{"formula": "lanthanum indium telluride La₂InTe", "sg": "Cmcm, orthorhombic", "case": "(010) slab", "xc": "r2SCAN", "workfunction [eV]": 3.25}
{"formula": "magnesium ruthenium oxide MgRu₂O₆", "sg": "P-31m, trigonal", "xc": "HSE06", "calculated lowest direct bandgap [eV]": 2.00}
{"formula": "In₂Cu₂SeS₃", "sg": "C2, monoclinic", "xc": "r2SCAN", "calculated lowest direct bandgap [eV]": 0.29, "measured": "CuInSe0.5S1.5 (alloy, I-42d): band gap = 1.33 eV (film, 295 K, optical transmission)"}
{"formula": "Hf₃C₂Sb", "sg": "P6₃/mmc, hexagonal", "xc": "r2SCAN", "K_0 [GPa]": 174}